Calculated properties

[r²SCAN-L] Nb2PtAu (space group No. 123): V/N = 17 Å3/atom
[PET-MAD-S 1.6 (machine-learned potential)] Ba6SrCa2Zn3 (space group No. 35), biaxially strained by +1.5% in the (001) plane: V/N = 44 Å3/atom
[TM] AgPt2Zn2Ga2 (space group No. 166) (remark: doubtful: it includes the strain energy of another functional's geometry): E_f = -0.4 eV atom⁻¹
[vdW-DF2] Zr2RuIn (space group P4/mmm): V/N = 22 Å3/atom
[HSE06] BaNiZnCl6 (space group No. 149): G_VRH = 13.62 GPa, aggregate Young's modulus Y (VRH) = 36.31 GPa, second-order elastic constant C11 = 61.89 GPa, second-order elastic constant C12 = 30.23 GPa, second-order elastic constant C13 = 25.67 GPa, second-order elastic constant C33 = 45.06 GPa
[r²SCAN] ordered Cs1.5Li1.5Bi (space group No. 166) (remark: without LO-TO splitting): highest-frequency Γ mode without LO–TO splitting = 421 cm^-1
[HISS] SrLaPt2Ge6 (space group Amm2): V/N = 20 Å3/atom
[MACE-MPA-0 (machine-learned potential)] MnFeAl2 (space group No. 123), biaxially strained by +2% in the (100) plane: frequency of the lowest Γ-point optical mode (negative values denote imaginary frequencies) = 174.1 cm^-1
[r²SCAN] FeGa2Se4 (space group No. 111) (remark: not the ground state): lattice constant a = 5.442 Å, cell length c = 5.729 Å, ρ_calc = 5.002 g cm⁻³, mean nearest-neighbour (NN) spacing = 2.431 Å
[HSE06] MgZr3N (space group No. 47), [100] axis strained uniaxially by -2.4%: frequency of the lowest Γ-point optical mode (negative values denote imaginary frequencies) = 141.7 cm^-1
[LDA] AgAuZnGeTe4 (space group No. 82): V/N = 28 Å3/atom
[r²SCAN] CuAu-ordered CuInS2: V/N = 21 Å3/atom; vs lab value: CuInS2 (I-42d): volume = 21.22 Å³/atom (diffraction)
[MACE-MPA-0 (machine-learned potential)] ScTiIrGa (space group No. 99): G_VRH = 48.27 GPa, aggregate Young's modulus Y (VRH) = 127.6 GPa, second-order elastic constant C11 = 186.3 GPa, second-order elastic constant C12 = 60.66 GPa, second-order elastic constant C13 = 101.6 GPa, second-order elastic constant C33 = 178.2 GPa
[r²SCAN+D3(BJ)] LaHTeSe (space group No. 6) (remark: doubtful): hole conductivity effective mass (directional harmonic mean) = 0.549 m_e
[rVV10] CaTlSeBr (space group R3m) (remark: without LO-TO splitting): highest-frequency Γ mode without LO–TO splitting = 207 cm^-1
[GGA-PBEsol] Al6PAs5 (space group No. 115), at p = 2 GPa: V/N = 22 Å3/atom
[GGA-PBEsol] Sr2As2O2Te3 (space group No. 12) (remark: without LO-TO splitting): highest-frequency Γ mode without LO–TO splitting = 618 cm^-1
[r²SCAN+rVV10] LaNiSb (space group No. 194): computed energy gap = 0.0 eV
[BEEF-vdW] ordered Mg0.75Zn0.25ZrBi (space group No. 107): V/N = 25 Å3/atom
[optB88-vdW] TiSn3S3Se5 (space group No. 156), [1-100] axis strained uniaxially by +1.6%: V/N = 25 Å3/atom
[LDA] V3Cu (space group No. 223) (remark: doubtful: the smearing may have much effect on the result): magnetization M = 0.0 μB per atom
[r²SCAN] ordered HgS0.6Te0.4 (space group No. 119) (remark: without LO-TO splitting): highest-frequency Γ mode without LO–TO splitting = 243 cm^-1
[r²SCAN] ordered LuGaPSb0.5As0.5 (space group No. 3), lattice fixed to that of In2Ga2P2SbAs: computed smallest direct gap = 0.856 eV
[HSE06] Ta2HfW3 (space group No. 65): V/N = 17 Å3/atom
[WC] PdAuSn4 (space group No. 123): density of states within about 0.2 eV of the Fermi energy = 0.452 states/eV per atom
[r²SCAN] delafossite PtCoO2, biaxially strained by +1.5% in the (10-10) plane: out-of-plane strain normal to (10-10) = -1.147 %
[BLYP] ordered Ga0.75Al0.25P0.5Sb0.5 (space group No. 35), [001] axis strained uniaxially by +1.5%: V/N = 27 Å3/atom
[HSE06] Ag2CuAl4 (space group P4/mmm): computed energy gap = 0.0 eV
[HSE06] Fe2Rh6Al3Ga (space group I4mm): density of states within about 0.4 eV of the Fermi energy = 0.252 states/eV per atom, spin polarization near the Fermi level = -35.55 %, highest spin magnetic moment among all atomic sites = 3.695 Bohr magnetons, ΔH_mix relative to FeRh3Al2 (P4/mmm) and FeRh3Ga2 (P4/mmm) = 0.271 meV/atom
[mBEEF] ordered RbLiTe0.5Se0.5 (space group No. 74), [001] axis strained uniaxially by +1%: computed smallest direct gap = 3.085 eV
[HLE17] ZnIn2S2Se2 (space group No. 1), at p = 2 GPa: computed smallest direct gap = 1.938 eV
[HISS] Mg2InNbO6 (space group No. 146): computed energy gap = 5.9 eV